First-principles data

- Ti (space group Im-3m): r²SCAN N(E) within ~0.2 eV of E_F 2.217 states/eV per atom, Fermi-surface average of v_F 3.028 10⁵ m/s, unscreened plasma energy averaged over polarisation directions 5.961 eV, orientation-averaged ρλ product 4.773 10⁻¹⁶ Ω m²; vs measured: Ti (P63/mmc): plasma energy 2.52 eV (Drude fit by eye to infrared optical constants)
- B1 In3 O3 (space group P63/m): GGA-PBEsol lowest Γ-point phonon frequency excluding acoustic modes (imaginary reported as negative) 33.52 cm-1
- cubic VC: GW (G0W0@PBE) N(E) within ~0.2 eV of E_F 0.472 states/eV per atom, Fermi-surface average of v_F 5.626 10⁵ m/s
- Ba2 Ga1 O6 Sb1 (space group Fm-3m): TPSS electron band mass 0.13 mₑ
- N2 O1 Zr2 (space group I4/mmm): r²SCAN V/N 17.8 Å3/atom
- In3 P3 S3 Tl2 (space group Pm): r²SCAN+SOC heat of formation -0.31 eV/atom
- Ba2MgCdPt4In2 (space group C222): GGA-PBEsol calculated band gap 0.00 eV
- Li2BaP2 (space group I4/mmm): GGA-PBEsol (remark: without LO-TO splitting) highest phonon wavenumber at q = 0 (without LO–TO splitting) 399 cm-1
- Mg3ZnO4 (space group P4/nmm), -1.5% biaxial strain in the (001) plane: DD-RSH-CAM calculated band gap 6.40 eV
- RbNaCa2AsSb (space group P4mm): MGGAC calculated min. direct gap 1.673 eV
- Ag3 Al1 Ga2 O6 (space group C2/m): MACE-MPA-0 (machine-learned potential) G_Hill 59.62 GPa, Young's modulus (Voigt–Reuss–Hill average) 157.2 GPa, highest zone-center phonon frequency of the computed cell 619.9 cm-1, alloy formation enthalpy from the R-3m parent compounds AgAlO2 and AgGaO2 2.963 meV/atom, Poisson's ratio ν_H in the Hill approximation 0.318, polycrystalline P-wave velocity 5.796 km s⁻¹
- LaIBr2 (space group Cmc21), +2% uniaxial strain along [100]: CHGNet 0.3.0+D3(BJ) (machine-learned potential) (remark: doubtful: it relaxed to a cell whose proportions differ from the given one's by over 8%) E_strained − E_unstrained 0.724 meV/atom, uniaxial stress (+ tensile, − compressive) 0.377 GPa
- ordered Mg0.2Cd0.4Zn0.4O (space group R3m): r²SCAN lowest Γ-point phonon frequency excluding acoustic modes (imaginary reported as negative) 33.52 cm-1, κ_l,avg (300 K) 12.80 W/m·K, κ_ph(300 K) perpendicular to the c axis 16.77 W/m·K, lattice thermal conductivity (κ_xx + κ_yy + κ_zz)/3 at 300 K with one isotope per element 13.48 W/m·K
- Ba1 Te1 (space group Pm-3m): GGA-PBEsol (remark: without LO-TO splitting) highest phonon wavenumber at q = 0 (without LO–TO splitting) 72 cm-1
- Fe2AlB2 MAB phase: r²SCAN V/N 9.1 Å3/atom; vs measured: volume 9.28 Å³/atom (diffraction)
- Ga1 Ir1 Rh1 Ti1 (space group F-43m): MACE-MPA-0 (machine-learned potential) (remark: without LO-TO splitting) highest phonon wavenumber at q = 0 (without LO–TO splitting) 227 cm-1
- Au1 In1 Sn2 (space group P4/mmm): r²SCAN (remark: doubtful) N(E) within ~0.2 eV of E_F 0.427 states/eV per atom, Fermi-surface average of v_F 8.483 10⁵ m/s
- LuNi4Sn (space group Cmmm): GGA-PBEsol bulk modulus B_0 156 GPa
- BaPd2Cu3 (space group P6/mmm): HSE06 heat of formation -0.33 eV/atom
- Cu2Co2PtNi (space group P4/mmm), +1% biaxial strain in the (001) plane: r²SCAN calculated band gap 0.00 eV
- Ba1 Bi1 O6 Pt1 (space group P312), [11-20] axis strained uniaxially by +1%: HSE06 (remark: doubtful: the cells may differ in a second way, such as a distortion that only some of them made, so their differences needn't come from the stated change) N(E) within ~0.2 eV of E_F 0.497 states/eV per atom, E_strained − E_unstrained -3.044 meV/atom, uniaxial stress (+ tensile, − compressive) 1.419 GPa
- InAlBi2 (space group R3m), on the lattice of InAlSb2: GGA-PBEsol (remark: without LO-TO splitting) highest phonon wavenumber at q = 0 (without LO–TO splitting) 308 cm-1
- Ge1 Sb2 Sc2 Te7 (space group P-3m1): SCAN+rVV10 calculated min. direct gap 0.479 eV
- Nb2 Se1 (space group P4/nmm): r²SCAN+rVV10 V/N 19.0 Å3/atom; vs measured: Nb2 Se1 (C2/m): volume 18.51 Å³/atom (diffraction)
- Au1 Cu2 In2 Sb1 (space group R-3m): r²SCAN N(E) within ~0.2 eV of E_F 0.303 states/eV per atom, unscreened plasma energy averaged over polarisation directions 6.710 eV, ħω_p,ab 6.831 eV, intraband plasma energy for polarisation parallel to the c axis 6.460 eV, orientation-averaged ρλ product 12.03 10⁻¹⁶ Ω m², basal-plane ρλ 11.83 10⁻¹⁶ Ω m²
- C2 K1 S2 (space group I4/mmm): PET-MAD-S 1.6 (machine-learned potential) lowest Γ-point phonon frequency excluding acoustic modes (imaginary reported as negative) 70.86 cm-1
- B4 Cl1 F3 Se4 (space group Amm2): r²SCAN+D4 heat of formation -1.15 eV/atom
- ordered Mg0.25Cd0.5Zn0.25Te (space group Pmm2): GGA-PBEsol bulk modulus B_0 42 GPa
- Fe1 Nb2 V3 (space group R-3m), -1.5% equibiaxial strain in (0001): HSE06 lowest Γ-point phonon frequency excluding acoustic modes (imaginary reported as negative) 140.7 cm-1
- ordered GeAl0.5Ga1.5O4 (space group P1): GGA-PBEsol ε(0) 10.1
- In2 Ni1 Rh1 (space group Fm-3m): PET-OMat-S (machine-learned potential) G_Hill 18.96 GPa, Young's modulus (Voigt–Reuss–Hill average) 54.22 GPa, C11 129.6 GPa, C12 127.1 GPa, C44 57.44 GPa, Poisson's ratio ν_H in the Hill approximation 0.429
- Mg2 O1 S1 (space group Pmmn): HSE06+BSE refractive index at 589 nm including excitonic effects 2.287